First-principles data

## orthorhombic SnS [Pnma]
HSE06 results
unit-cell parameter a: 11.40 Å
length of lattice vector b: 3.966 Å
c: 4.483 Å
density: 4.941 g/cc
mean NN distance: 2.622 Å
distance from tin to the closest atom in its first coordination shell: 2.622 Å
experiment: a = 11.19, b = 3.98, c = 4.33 Å (295 K, synchrotron powder XRD, on the paper's own axes), density = 5.22 g/cm³ (herzenbergite)

## ZrTiCo2Cu2In2 [P-4m2], (110)-plane biaxial strain: +0.8%
r²SCAN results
unit-cell parameter a: 4.375 Å
c: 6.296 Å
density: 8.459 g/cc
mean NN distance: 2.666 Å
distance from indium to the closest atom in its first coordination shell: 2.635 Å
longest center-to-vertex distance in the In coordination polyhedron: 3.148 Å

## TiGeO4 [I-4m2]
r²SCAN results
unit-cell parameter a: 3.708 Å
c: 9.628 Å
density: 4.627 g/cc
mean NN distance: 1.897 Å
minimum nearest-neighbour distance for Ti: 1.925 Å

## BiSbTe3 [P2/m], at a pressure of 0.5 GPa
r2SCAN+D3(BJ) results
unit-cell parameter a: 7.498 Å
length of lattice vector b: 4.320 Å
c: 10.60 Å
density: 7.104 g/cc
mean NN distance: 3.041 Å
distance from tellurium to the closest atom in its first coordination shell: 2.983 Å

## Zr3Ti2Zn [P4/mmm]
r²SCAN results
unit-cell parameter a: 3.116 Å
c: 12.24 Å
density: 6.075 g/cc
mean NN distance: 2.983 Å

## Ba5P4 [Cmce]
r²SCAN results
unit-cell parameter a: 16.63 Å
length of lattice vector b: 8.396 Å
c: 8.483 Å
density: 4.546 g/cc
mean NN distance: 3.021 Å
distance from barium to the closest atom in its first coordination shell: 3.220 Å
experiment: a = 16.521, b = 8.342, c = 8.422 Å (on the paper's own axes)

## Ga4As3Bi [P-43m]
r²SCAN results
unit-cell parameter a: 5.838 Å
density: 5.947 g/cc
mean NN distance: 2.511 Å

## Zn2GeO4 [Imma]
HSE06 results
unit-cell parameter a: 5.869 Å
length of lattice vector b: 11.84 Å
c: 8.528 Å
density: 5.993 g/cc
mean NN distance: 1.871 Å
mean separation ⟨d⟩ between germanium and its 4 closest neighbors: 1.771 Å
experiment: Zn2GeO4 (hexagonal, R-3): density = 4.82 g/cm³

## Li3Tl [Fm-3m], -0.5% biaxial strain in the (111) plane
r²SCAN results
unit-cell parameter a: 6.623 Å
density: 5.150 g/cc
mean NN distance: 2.863 Å
distance from lithium to the closest atom in its first coordination shell: 2.863 Å
longest center-to-vertex distance in the Li coordination polyhedron: 2.883 Å
(111) out-of-plane strain: 0.175 %
experiment: unstrained Li3Tl (Fe3Al type (D0_3), Fm-3m): a = 6.671 Å

## Rb2PdH6 [Fm-3m]
r²SCAN results
unit-cell parameter a: 8.526 Å
density: 3.037 g/cc
mean NN distance: 1.946 Å
distance from palladium to the closest atom in its first coordination shell: 1.629 Å
longest center-to-vertex distance in the Pd coordination polyhedron: 1.629 Å

## LaScNi2Sn2 [P-3m1]
r²SCAN results
unit-cell parameter a: 4.444 Å
c: 7.344 Å
density: 7.120 g/cc
mean NN distance: 2.753 Å

## HfZrPdZn [P4mm]
r²SCAN results
unit-cell parameter a: 3.353 Å
c: 6.486 Å
density: 10.06 g/cc
mean NN distance: 2.825 Å

## VRhZn [P4/nmm], (001)-plane biaxial strain: -2%
r²SCAN results
unit-cell parameter a: 2.914 Å
c: 9.342 Å
density: 9.180 g/cc
mean NN distance: 2.561 Å
distance from zinc to the closest atom in its first coordination shell: 2.611 Å
longest center-to-vertex distance in the Zn coordination polyhedron: 3.228 Å

## Sr2SiS4 [Ama2]
HSE06 results
unit-cell parameter a: 9.793 Å
length of lattice vector b: 10.23 Å
c: 7.111 Å
density: 3.092 g/cc
mean NN distance: 2.344 Å
experiment: Sr2SiS4 (monoclinic, P21/m): density = 3.23 g/cm³ (X-ray density)

## Ir5Al4Ge [P4/mmm], +1% uniaxial strain along [110]
PBEsol results
unit-cell parameter a: 2.951 Å
density: 13.90 g/cc
mean NN distance: 2.591 Å
distance from aluminum to the closest atom in its first coordination shell: 2.572 Å
longest center-to-vertex distance in the Al coordination polyhedron: 3.236 Å

## BaSr4 [R-3m]
r²SCAN results
unit-cell parameter a: 6.884 Å
c: 20.98 Å
density: 2.822 g/cc
mean NN distance: 4.181 Å

## MgNiO2 [Pmmm], uniaxial strain ε = -4.5% along [001]
HSE06 results
unit-cell parameter a: 2.993 Å
length of lattice vector b: 2.995 Å
c: 3.988 Å
density: 5.342 g/cc
mean NN distance: 1.994 Å
distance from magnesium to the closest atom in its first coordination shell: 1.994 Å

## NaNCO [R3m], at a pressure of 5 GPa
r²SCAN results
unit-cell parameter a: 3.344 Å
c: 15.02 Å
density: 2.227 g/cc
mean NN distance: 1.477 Å
distance from oxygen to the closest atom in its first coordination shell: 1.222 Å
longest center-to-vertex distance in the O coordination polyhedron: 1.222 Å
experiment: NaNCO (F5_1 type, R3m) at ambient pressure: density = 1.937 g/cm³; NaNCO (R3m) at ambient pressure: a = 3.576, c = 15.1 Å

## FrTl2NbS4 [I-42m], uniaxial strain ε = -1.6% along [110]
r²SCAN results
unit-cell parameter a: 7.780 Å
c: 8.621 Å
density: 5.432 g/cc
mean NN distance: 2.656 Å
distance from thallium to the closest atom in its first coordination shell: 3.123 Å
longest center-to-vertex distance in the Tl coordination polyhedron: 3.160 Å

## Cd3GeI8 [R-3m], (0001)-plane biaxial strain: +0.5%
r2SCAN+rVV10 results
unit-cell parameter a: 8.523 Å
c: 20.70 Å
density: 5.451 g/cc
mean NN distance: 2.999 Å
distance from cadmium to the closest atom in its first coordination shell: 2.993 Å
longest center-to-vertex distance in the Cd coordination polyhedron: 3.003 Å

## KCl2 [C2/m]
PBEsol results
unit-cell parameter a: 19.60 Å
length of lattice vector b: 4.332 Å
c: 4.426 Å
density: 1.948 g/cc
mean NN distance: 2.656 Å
average distance between each Cl atom and its closest neighbour: 2.432 Å

## TiV2C2 [R-3m]
r²SCAN results
unit-cell parameter a: 2.957 Å
c: 20.93 Å
density: 5.461 g/cc
mean NN distance: 2.036 Å

## SrAl2Te4 [P4/nbm], (110)-plane biaxial strain: -3%
r²SCAN results
unit-cell parameter a: 8.341 Å
c: 6.536 Å
density: 4.768 g/cc
mean NN distance: 2.734 Å
distance from strontium to the closest atom in its first coordination shell: 3.448 Å
longest center-to-vertex distance in the Sr coordination polyhedron: 3.534 Å

## Y2Ga3Al3 [Pmmm]
r²SCAN results
unit-cell parameter a: 4.248 Å
length of lattice vector b: 4.274 Å
c: 8.391 Å
density: 5.100 g/cc
mean NN distance: 2.970 Å

## In5P2As3 [Cm], at a pressure of 1.5 GPa
HSE06 results
unit-cell parameter a: 14.02 Å
length of lattice vector b: 4.230 Å
c: 10.35 Å
density: 5.351 g/cc
mean NN distance: 2.564 Å
distance from indium to the closest atom in its first coordination shell: 2.541 Å

## MoAs2 [C2/m], +4.5% uniaxial strain along [001]
r²SCAN results
unit-cell parameter a: 9.098 Å
length of lattice vector b: 3.290 Å
c: 8.086 Å
density: 7.845 g/cc
mean NN distance: 2.537 Å
distance from molybdenum to the closest atom in its first coordination shell: 2.584 Å
experiment: MoAs2 (monoclinic OsGe2-type, C2/m): a = 9.062, b = 3.296, c = 7.715 Å (C12/m1 setting, powder XRD, on the paper's own axes)

## GeSi2 [I-4m2], -2.4% uniaxial strain along [001]
r²SCAN results
unit-cell parameter a: 3.924 Å
c: 16.10 Å
density: 3.451 g/cc
mean NN distance: 2.371 Å
distance from germanium to the closest atom in its first coordination shell: 2.385 Å
longest center-to-vertex distance in the Ge coordination polyhedron: 2.389 Å

## SiC [I2_12_12_1], at a pressure of 10 GPa
r²SCAN results
unit-cell parameter a: 4.295 Å
length of lattice vector b: 4.402 Å
c: 8.854 Å
density: 3.182 g/cc
mean NN distance: 1.770 Å
distance from carbon to the closest atom in its first coordination shell: 1.600 Å
experiment: SiC (4H, P63mc) at ambient pressure: density = 3.22 g/cm³ (298 K, from lattice parameters)

## ZnSeF [C2], (001)-plane biaxial strain: +0.8%
HSE06 results
unit-cell parameter a: 8.561 Å
length of lattice vector b: 6.611 Å
c: 6.077 Å
density: 3.910 g/cc
mean NN distance: 2.082 Å
distance from fluorine to the closest atom in its first coordination shell: 1.928 Å

## AlGaNP [P1], +0.75% uniaxial strain along [100]
r²SCAN results
unit-cell parameter a: 6.073 Å
length of lattice vector b: 6.030 Å
c: 6.154 Å
density: 3.840 g/cc
mean NN distance: 2.051 Å
distance from phosphorus to the closest atom in its first coordination shell: 2.246 Å

## CO2 [Pa-3], at a pressure of 6 GPa
HSE06+D3 results
unit-cell parameter a: 5.129 Å
density: 2.167 g/cc
mean NN distance: 1.158 Å
distance from carbon to the closest atom in its first coordination shell: 1.158 Å
longest center-to-vertex distance in the C coordination polyhedron: 1.158 Å
volume strain εV: -25.72 %
experiment: CO2 (cP12, Pa-3) at ambient pressure: a = 5.57 Å; CO2 (solid, Pa-3) at ambient pressure: density = 1530 kg/m³ (194 K)

## YZnGa2 [P4/mmm]
r²SCAN results
unit-cell parameter a: 4.243 Å
c: 4.175 Å
density: 6.490 g/cc
mean NN distance: 2.976 Å